First-principles data

With PET-OMat-S+D3(BJ) (machine-learned potential), we obtain for HfTiCl8 in #3 a ΔEf of -2.0 eV atom⁻¹. With r2SCAN, we obtain for AuGaAl in P4mm (remark: doubtful: it includes the strain energy of another functional's geometry) a ΔEf of -0.2 eV atom⁻¹. With PBEsol, we obtain for Cd4HgSTe4 in #44 a ΔEf of -0.3 eV atom⁻¹. Calculations on RbLiF2 in #15 with PBEsol yield a ΔEf of -2.8 eV atom⁻¹. With PET-MAD-S 1.6 (machine-learned potential), we obtain for NaAgSc2Te2Se2 in #123 a ΔEf of -1.2 eV atom⁻¹. Calculations on Fe2NiB3 in #63 with PET-OMat-S (machine-learned potential) yield a ΔEf of -0.3 eV atom⁻¹. Calculations on CdHg5Se3S3 in #6 with PBE yield a ΔEf of -0.3 eV atom⁻¹. Calculations on CuCoAl2 in #123 with MACE-MPA-0 (machine-learned potential) yield a ΔEf of -0.4 eV atom⁻¹. With PBEsol, we obtain for Fe2Pt2NiPd in #1 (remark: doubtful: it includes the strain energy of another functional's geometry) a ΔEf of -0.1 eV atom⁻¹. With PBE+D2, we obtain for TiNb3Mo2C3 in #156 (remark: doubtful: it includes the strain energy of another functional's geometry) a ΔEf of -0.5 eV atom⁻¹. With PBE, we obtain for Pb2HfTiO6 in #123 a ΔEf of -2.4 eV atom⁻¹. Calculations on SnGeBi4Te8 in #8 with vdW-DF2 (remark: doubtful: it includes the strain energy of another functional's geometry) yield a ΔEf of -0.1 eV atom⁻¹. Calculations on HfTiSi2 in P21/m with r2SCAN (remark: doubtful: it includes the strain energy of another functional's geometry) yield a ΔEf of -0.8 eV atom⁻¹. Calculations on Ni3Te2 in #11 with SevenNet-l3i5 (machine-learned potential) yield a ΔEf of -0.2 eV atom⁻¹. With MS2, we obtain for Al3GaSb4 in #215 (remark: doubtful: it includes the strain energy of another functional's geometry) a ΔEf of -0.2 eV atom⁻¹. Calculations on Mg2ZnSi3N6 in Cm with PBE+D3(BJ) yield a ΔEf of -0.8 eV atom⁻¹. Measurements on TiAl3 (I4/mmm) find a formation enthalpy of -147.7 kJ/mol (298 K, direct reaction calorimetry). Calculations on D022 TiAl3 in I4/mmm with RPBE (remark: doubtful: it includes the strain energy of another functional's geometry) yield a ΔEf of -0.4 eV atom⁻¹. Calculations on In4Al2PAs5 in #8 with SevenNet-l3i5 (machine-learned potential) yield a ΔEf of -0.3 eV atom⁻¹. Calculations on BaCd2P2 in #164 with LAK (remark: doubtful: it includes the strain energy of another functional's geometry) yield a ΔEf of -0.7 eV atom⁻¹. Calculations on a two-dimensional crystal of WMoS2Se2 in #6 (1 monolayer) with LDA (remark: doubtful: it includes the strain energy of another functional's geometry) yield a ΔEf of -0.8 eV atom⁻¹. With LDA, we obtain for Hf3TiS8 in #10 (remark: doubtful: it includes the strain energy of another functional's geometry) a ΔEf of -1.7 eV atom⁻¹. Calculations on Al5GaN6 in #157 with MACE-MPA-0 (machine-learned potential) yield a ΔEf of -1.3 eV atom⁻¹. Calculations on TiGeSi2N4O2 in #1 with SevenNet-l3i5 (machine-learned potential) yield a ΔEf of -1.4 eV atom⁻¹. Calculations on InGaAl3As5 in #44 with PET-OMAD-S (machine-learned potential) yield a ΔEf of -0.4 eV atom⁻¹. With SevenNet-l3i5 (machine-learned potential), we obtain for Hf2TaNbC4 in #12 a ΔEf of -0.8 eV atom⁻¹. With PBEsol, we obtain for Bi2AlGaO6 in #146 a ΔEf of -1.9 eV atom⁻¹. Measurements on InSb (zincblende, F-43m) find a formation enthalpy of -29.3 kJ/mol (298 K). With r2SCAN, we obtain for beta-tin-type indium antimonide a ΔEf of 0.0 eV atom⁻¹. With LAK, we obtain for CoNi2PdGe2Si2 in Pm (remark: doubtful: it includes the strain energy of another functional's geometry) a ΔEf of -0.2 eV atom⁻¹. Calculations on Zn4TeSeS2 in #111 with PBEsol yield a ΔEf of -0.6 eV atom⁻¹. Measurements on Al2O3 (phase not stated) find a formation enthalpy of -1669.8 kJ/mol (298 K). Calculations on theta-alumina in #12 with PW91 yield a ΔEf of -3.0 eV atom⁻¹. With MACE-MPA-0 (machine-learned potential), we obtain for In2SbBi in #99 (remark: doubtful: it includes the strain energy of another functional's geometry) a ΔEf of 0.0 eV atom⁻¹. With PBEsol+D3, we obtain for Ga5AlPN5 in Cm (remark: doubtful: it includes the strain energy of another functional's geometry) a ΔEf of -0.5 eV atom⁻¹.